Computed values

formula; symmetry; system; theory; remark; result; experiment
Mg2Cd3S3Te2; R3m; (11-20) surface, 6.4 Å film; WC; doubtful: it includes the strain energy of another functional's geometry; surface energy per unit area 0.43 J/m²; -
ZrNb₄Mn₅; P4/mmm; -; DFT (r2SCAN); -; bulk modulus K 214 GPa; -
In₂AlAs₃; P3̄m1; -; DFT (r2SCAN); doubtful: it includes the strain energy of another functional's geometry; formation energy per atom -0.18 eV atom⁻¹; -
MgTa₂N₄; Cmcm; -; DFT-PBEsol; -; "calculated max. energy gap near EF 0.400 eV; calculated gap between the highest occupied and lowest unoccupied levels 0.400 eV"; -
zinc monoxide; Pnma; (001) facet, 10.4 Å thick film; hybrid DFT (HSE06); -; EA 3.49 eV; ZnO (P63mc): electron affinity = 4.2 eV (approximate value)
Zr₂Ni₂Ag; P4/mbm; (100) facet, 10.5 Å thick film; PET-OMat-S (machine-learned potential); -; surface energy per unit area 1.72 J/m²; -
PdNi₂Zn₃; P4/mmm; (110) facet, 3.9 Å thick film; DFT (r2SCAN); -; calculated VBM–CBM gap 0.00 eV; -
Hf₄In₂BN; P3̄m1; (101̄0) facet, 5.8 Å thick film; hybrid DFT (HSE06); -; electron work function 4.15 eV; -
ZrTi₃Co₄Ni₄Zn₄; I222; -; BEEF-vdW; doubtful: it includes the strain energy of another functional's geometry; mixing enthalpy with respect to I4̄m2 TiCoNiZn and I4̄m2 ZrCoNiZn 6.879 meV atom⁻¹; -
Cr₃GaC₂; P6₃/mmc; neutral Ga-on-Cr antisite (6-fold site), simulation box of 48 atoms; DFT (r2SCAN); -; "average DOS within approximately ±0.4 eV of the Fermi level 0.450 states/eV per atom; spin polarisation of the electronic states near the Fermi level 48.57 %; net spin magnetic moment per cell 40.65 Bohr magnetons; highest spin moment of any atom 2.011 Bohr magnetons"; -
CsCrVCl₆; P312; (112̄0) facet, 9.3 Å thick film; DFT-PBEsol; -; VBM depth below vacuum 4.75 eV; -
Cd7Se5Te2; R3m; Hg substituting for Cd (site 7 of 7), 1 in 21; DFT-PBEsol; -; ΔE_sub 0.67 eV; -
NaO₄I; C2/c; (001) facet, 8.8 Å thick film; revTPSS; -; EA 5.71 eV; -
bismuth orthosilicate; I4̄3d; Co-on-Bi substitution, 1 of 8 replaced; LDA+U; -; "calculated max. energy gap near EF 2.184 eV; calculated gap between the highest occupied and lowest unoccupied levels 0.920 eV"; undoped Bi4Si3O12 (I-43d): optical gap = 4.35 eV (single crystal, transmission cut-off wavelength)
Sr₂NiH₅; I4mm; -; MACE-MPA-0 (machine-learned potential); -; lowest optical phonon frequency at Γ (imaginary shown as negative) 125.7 cm-1; -
K₂MgGeS₄; C2; (100) facet, 3.5 Å thick film; DFT-PBEsol; -; calculated VBM–CBM gap 2.16 eV; -